Task: estimate the DFT-HSE06 result for cubic NbMoNiAl in F-43m, no. 216.
Answer: mean density of states in a window of roughly ±0.2 eV centred on E_F 0.102 states/eV per atom, polycrystalline shear modulus in the Voigt-Reuss-Hill approximation 86.13 GPa, Hill-averaged Young's modulus 224.9 GPa, single-crystal elastic constant C11 313.8 GPa, single-crystal elastic constant C12 132.4 GPa and single-crystal elastic constant C44 83.23 GPa

Q: What does PBEsol+D3 give for trigonal Li2SrO2 in P-3m1, no. 164?
A: The formation energy is -2.41 eV/atom.

Task: estimate the LDA (VWN) result for tetragonal ScCo2BSi in I4mm, no. 107.
Answer: mean density of states in a window of roughly ±0.2 eV centred on E_F 0.400 states/eV per atom

Task: estimate the DFT-HSE06 result for tetragonal Al5P3Sb2 in I-4m2, no. 119.
Answer: theoretical bandgap energy 1.37 eV

Task: estimate the DFT-r2SCAN result for rhombohedral Sr2AsCl in R-3m, no. 166.
Answer: ε(0) 12.9

Q: What does DFT-HSE06 give for tetragonal HgZn4Te5 in I-4m2, no. 119 (remark: without LO-TO splitting)?
A: The highest Γ-point phonon frequency is 195 cm⁻¹.

Q: What does HISS give for SrCrF6 in P312?
A: The atomic volume is 15.7 Å3/atom.
When SrCrF6 (R-3m) is measured, the volume is 12.52 Å³/atom (diffraction).

Q: What does MS-B86bl give for tetragonal ZrPd in P4/nmm, no. 129?
A: The mean density of states in a window of roughly ±0.2 eV centred on E_F is 0.878 states/eV per atom.

Q: What does r2SCAN+D3(BJ) give for hexagonal NiO2 in P63mc, no. 186 ((0001)-plane biaxial strain: -0.75%)?
A: The energy difference ΔE with respect to the unstrained lattice is 1.626 meV atom⁻¹ and the mean in-plane stress (negative in compression) is -3.576 GPa.

Q: What does rSCAN give for tetragonal HfNb2Pt in P42/mmc, no. 131?
A: The theoretical bandgap energy is 0.00 eV.

Q: What does DFT-r2SCAN give for orthorhombic YInN2 in Pmn21, no. 31?
A: The theoretical lowest direct band-gap energy E_dir is 1.523 eV.

Task: estimate the PET-OMat-S (machine-learned potential) result for MgLa2InN in P4/mmm.
Answer: min. optical phonon freq. at Γ (imag. as negative) 60.86 cm⁻¹

Q: What does DFT-PBEsol give for monoclinic CdZnAl3InO8 in Cm, no. 8?
A: The formation energy is -2.19 eV/atom.

Q: What does DFT-r2SCAN give for monoclinic AlIn3NP3 in Cm, no. 8?
A: The formation energy is -0.39 eV/atom.

Q: What does DFT-PBEsol give for monoclinic Ba2N2F in C2/c, no. 15 ((001)-plane biaxial strain: +1%)?
A: The mean density of states in a window of roughly ±0.2 eV centred on E_F is 0.396 states/eV per atom, the energy difference ΔE with respect to the unstrained lattice is 0.871 meV atom⁻¹ and the mean in-plane stress (negative in compression) is 0.587 GPa.

Task: estimate the DFT-r2SCAN result for tetragonal Mg5Se2Te3 in I-4m2, no. 119 (using the Mg5S2Te3 cell parameters).
Answer: mean NN distance 2.640 Å and average of the 4 shortest interatomic distances from the Se site 2.555 Å

Task: estimate the DFT-r2SCAN result for trigonal SrInSiH in P3m1, no. 156.
Answer: atomic volume 21.5 Å3/atom

Task: estimate the PET-MAD-S 1.6 (machine-learned potential) result for rhombohedral Sc2GaAl2N5 in R-3m, no. 166 (remark: doubtful: the k-mesh, or the interpolation on it, may be too coarse).
Answer: average lattice thermal conductivity at room temperature 9.403 W m⁻¹ K⁻¹, c-axis κ_lat at room temperature 6.337 W m⁻¹ K⁻¹ and direction-averaged lattice contribution to the thermal conductivity at room temperature with every element isotopically pure 9.425 W m⁻¹ K⁻¹

Task: estimate the PBEsol+D3(BJ) result for orthorhombic CuGeO3 in Pmma, no. 51 (-1.5% strain along the [010] axis, no transverse cell relaxation) (remark: not the ground state).
Answer: max. atomic spin moment m_s 0.584 μB

Q: What does PET-OMat-S (machine-learned potential) give for trigonal In4PAsSb2 in P3m1, no. 156?
A: The formation energy is -0.13 eV/atom.

Q: What does DFT (LDA) give for tetragonal CsRb3Se2 in P-4m2, no. 115?
A: The atomic volume is 40.9 Å3/atom.

Task: estimate the PBEsol+SOC result for cubic ReO3 (+1.5% strain along the [111] axis, no transverse cell relaxation).
Answer: mean density of states in a window of roughly ±0.2 eV centred on E_F 0.223 states/eV per atom and Fermi velocity averaged over the Fermi surface 8.285 10⁵ m/s

Q: What does PET-OMAD-S (machine-learned potential) give for RbScO2 in P63/mmc (+1% uniaxial strain along [1-100])?
A: The energy difference ΔE with respect to the unstrained lattice is 0.844 meV atom⁻¹ and the σ (uniaxial, tension positive) is 1.866 GPa.

Task: estimate the rVV10 result for trigonal Hf3PtSe8 in P-3m1, no. 164 (under biaxial strain of +1.6% in the (0001) plane, other dimensions fixed).
Answer: energy difference ΔE with respect to the unstrained lattice 5.633 meV atom⁻¹ and mean in-plane stress (negative in compression) 2.198 GPa